Simulation summary

Calculations on Li1 O4 Y1 Zr1 (Pmc2_1) with DFT-r2SCAN yield a volume of 11 Å³ per atom.
Calculations on B1 Eu1 In1 S3 (C2/m) with r²SCAN+rVV10 yield a volume of 24 Å³ per atom.
Calculations on RbMgH3 (Pm-3m) with DFT-r2SCAN yield a bulk modulus of 36 GPa.
With r²SCAN+rVV10, we obtain for RaAg2SnTe4 (Ama2) a density of 6.28 g/cm³, an energy above competing phases of 12 meV/atom and a cohesive energy of 3.32 eV/atom.
With r²SCAN+rVV10, we obtain for PbC2O4 (lead(II) oxalate) (P-1) a formation energy of -1.3 eV per atom. Experimentally, PbC2O4 (P-1) has a formation enthalpy of -851.4 kJ/mol (298 K).
Calculations on AlTaP2N6 (C2/c) with DFT-r2SCAN yield a density of 5.61 g/cm³, an energy above competing phases of -35 meV/atom and a cohesive energy of 5.63 eV/atom.
With DFT-r2SCAN, we obtain for RbVBr3 (P63/mmc) a largest atomic moment of 2.50 μB, a magnetisation of 0.00 T and a lead of parallel spins over the best other order of -113 meV per magnetic atom. Experimentally, it has an ordered moment of 1.53 μB (for V, neutron diffraction).
Calculations on Al1 K1 O6 Si2 (I4_1) with r²SCAN0 yield a volume of 14 Å³ per atom. In experiments on Al1 K1 O6 Si2 (I41/a), the volume is 14.43 Å³/atom (diffraction).
Calculations on Al1 B1 Be2 (Cmcm) with DFT-r2SCAN yield a formation energy of 0.1 eV per atom.
With r²SCAN with spin-orbit coupling in second variation, we obtain for RbCrI2F2 (P4/mmm) an orbital moment of the most magnetic atom in r2SCAN of 0.031 μB.
Calculations on Ga2 Pt1 Ru1 Y2 (Pmn2_1) with DFT-PBE yield a formation energy of -0.8 eV per atom.
Calculations on Cs2ZrCl6 (cesium hexachlorozirconate) (Fm-3m) with HSEsol yield a volume of 31 Å³ per atom. In experiments on it, the volume is 31.31 Å³/atom (diffraction).
Calculations on VPdGa (F-43m) with DFT-HSE06 yield a theoretical least direct gap of 0.75 eV.
With DFT-HSE06, we obtain for CaMgSi (calcium magnesium silicide) (Pnma) a theoretical band gap of 0.3 eV. In experiments on CaMgSi (Pnma), the band gap is 0.26 eV (photoemission).
Calculations on ScFe4Al8 (I4/mmm) with DFT-PBE yield a formation energy of -0.4 eV per atom.
Calculations on Li3N (P6/mmm) with DFT-HSE06 yield a theoretical band gap of 2.0 eV. Measurements on it find a band gap of 2.18 eV (hexagonal alpha-Li3N, single crystal, optical measurement).
With r²SCAN+rVV10, we obtain for Bi2 Cl2 F2 O1 (P2_1/m) a net magnetic moment of 0.0 μB per atom.
Calculations on Ge11 Mn6 O28 (P-1) with r²SCAN+U+rVV10 (remark: the magnetic order is undecided) yield a largest atomic moment of 4.20 μB, a magnetisation of 0.24 T and a lead of parallel spins over the best other order of -2 meV per magnetic atom.
With r²SCAN+rVV10, we obtain for Br4 Co1 K2 (P2_1/m) a volume of 32 Å³ per atom.
Calculations on Ir1 P1 Ti1 (F-43m) with DFT-r2SCAN yield a volume of 16 Å³ per atom.
Calculations on Br1 O1 Tl3 (P6_3/mmc) with r²SCAN+rVV10 yield a density of 8.88 g/cm³, an energy above competing phases of 9 meV/atom and a cohesive energy of 3.06 eV/atom.
Calculations on Li4SiO4 (tetralithium orthosilicate) (P-43m) with DFT-r2SCAN yield a net magnetic moment of 0.0 μB per atom.
With r²SCAN+rVV10, we obtain for Be5 F12 Rb2 (C222) a net magnetic moment of 0.0 μB per atom.
With r²SCAN+U+rVV10, we obtain for Cl9 Na7 O2 V2 (Immm) a volume of 20 Å³ per atom.
Calculations on Hf2 Rh1 Ru3 Si2 (Pn-3m) with DFT-PBE yield a volume of 15 Å³ per atom.
With r²SCAN+rVV10, we obtain for CsSrCl3 (cesium strontium chloride) (Imma) a net magnetic moment of 0.0 μB per atom.
Calculations on In2 Mn2 Pt3 (Cmm2) with DFT-r2SCAN yield a net magnetic moment of 0.0 μB per atom.
Calculations on Fe1 Zn1 (P4/mmm) with DFT-r2SCAN yield a density of 8.04 g/cm³, an energy above competing phases of 10 meV/atom, a cohesive energy of 3.08 eV/atom and a states at Fermi level of 0.40 per eV per atom.
With DFT-HSE06, we obtain for Al1 B1 N2 (Pna2_1) a net magnetic moment of 0.0 μB per atom.
With GW (G0W0 from HSE06), we obtain for Ba1 C5 K3 N3 (Amm2) a theoretical band gap of 5.7 eV.
Calculations on Ba2 Sb4 Th1 (C2/m) with DFT-r2SCAN yield a net magnetic moment of 0.0 μB per atom.
With r²SCAN+rVV10, we obtain for Pd1 S1 Se1 (P2_1) a volume of 21 Å³ per atom.